Q: What does PBE give for Pt3PdSiGe3 [Pm] (-1.6% biaxial strain in the (010) plane)?
A: The atomic volume is 16 Å^3/atom.

Q: What does LAK give for a 2D slab of Sb2Ge3O9 (+1.5% uniaxial strain in its plane, at right angles to a shortest lattice vector, other dimensions held)?
A: The EA is 1.9 eV.

Q: What does PBE give for InNi2Sb [P21]?
A: The atomic volume is 17 Å^3/atom.

Q: What does PBE give for GaP [R-3m] (-1.6% biaxial strain in the (10-10) plane) (remark: without LO-TO splitting)?
A: The highest phonon wavenumber at q = 0 (without LO–TO splitting) is 463 cm-1.
Measurements on unstrained GaP (F-43m) find a highest zone-centre phonon of 366 cm⁻¹ (300 K, infrared reflectivity).

Task: estimate the LDA result for InGaBi2 [R3m].
Answer: atomic volume 33 Å^3/atom

Task: estimate the EAM (force field) result for L10 PdFe [P4/mmm] (remark: without LO-TO splitting).
Answer: highest phonon wavenumber at q = 0 (without LO–TO splitting) 243 cm-1

Q: What does LDA give for GaScN2 [Cm] (-2.25% biaxial strain in the (001) plane)?
A: The directional harmonic mean hole mass ⟨1/m_h*⟩⁻¹ is 0.530 m₀, the ΔE vs. the undeformed cell is 11.17 meV per atom and the average in-plane stress (tensile positive) is -6.754 GPa.

Q: What does r2SCAN give for WTa3S8 [Cmmm]?
A: The formation enthalpy is -0.9 eV/atom.

Task: estimate the PET-OMat-S (machine-learned potential) result for PtRbCsCl6 [F-43m] (at 6 GPa).
Answer: atomic volume 24 Å^3/atom

Task: estimate the PBEsol result for RuFe3Sn4 [R3].
Answer: volumetric mass density 9.642 g/cm3, average distance from each atom to its closest neighbor 2.603 angstrom, a-axis lattice constant 7.120 angstrom, c 8.748 angstrom and mean bond length between the Sn site and its 13 nearest neighbours 2.896 angstrom

Q: What does PET-OMat-S (machine-learned potential) give for L12 AgPt3 (+1% biaxial strain in the (110) plane)?
A: The ΔE vs. the undeformed cell is 2.839 meV per atom and the average in-plane stress (tensile positive) is 2.857 GPa.

Q: What does PBE give for Sr6SiGeO2 [Pmma] (+0.8% biaxial strain in the (001) plane)?
A: The calculated bandgap is 0.2 eV.

Q: What does AM05 give for CdVLu [I4mm] (remark: not the ground state; doubtful: it includes the strain energy of another functional's geometry)?
A: The formation enthalpy is 0.3 eV/atom.

Task: estimate the r2SCAN result for wurtzite CdS [P63mc].
Answer: volumetric mass density 4.699 g/cm3, average distance from each atom to its closest neighbor 2.548 angstrom, a-axis lattice constant 4.171 angstrom, c 6.778 angstrom and mean bond length between the S site and its 4 nearest neighbours 2.550 angstrom
When it is measured, the density is 4.8 g/cm³ (Ag-activated scintillator) and a = 5.83 Å.

Q: What does LAK give for Zr2SSe3 [C2]?
A: The CBM effective mass is 0.97 m₀.

Q: What does PBEsol give for FeNb4S8 [F-43m]?
A: The net magnetization is 0.3 μ_B/atom.

Q: What does rev-vdW-DF2 give for Re4SSeTe6 [P3m1]?
A: The density of states N(E) averaged over approximately E_F ± 0.4 eV is 0.846 states/eV per atom, the spin polarization near the Fermi level is 7.25 % and the largest local magnetic moment (spin contribution) is 0.351 Bohr magnetons.

Task: estimate the RPBE result for alpha-Sn [Fd-3m] (at 3 GPa).
Answer: density of states N(E) averaged over approximately E_F ± 0.2 eV 0.052 states/eV per atom

Q: What does PBEsol give for zinc-blende TaN [F-43m] (remark: without LO-TO splitting)?
A: The highest phonon wavenumber at q = 0 (without LO–TO splitting) is 412 cm-1.

Q: What does r2SCAN+rVV10 give for TiSnS4 [P-3m1]?
A: The directional harmonic mean hole mass ⟨1/m_h*⟩⁻¹ is 0.777 m₀.

Q: What does r2SCAN give for Co3MnNb2 [P63/mmc]?
A: The atomic volume is 13 Å^3/atom.

Task: estimate the PW91 result for NbMoGa10 [R-3] (remark: doubtful: it includes the strain energy of another functional's geometry).
Answer: formation enthalpy -0.1 eV/atom

Task: estimate the HSE03 result for InSc2N3 [P-3m1] (-2.4% biaxial strain in the (0001) plane).
Answer: calculated bandgap 1.7 eV

Task: estimate the PBE result for Mo3Si3C5 [Cm].
Answer: calculated bandgap 0.0 eV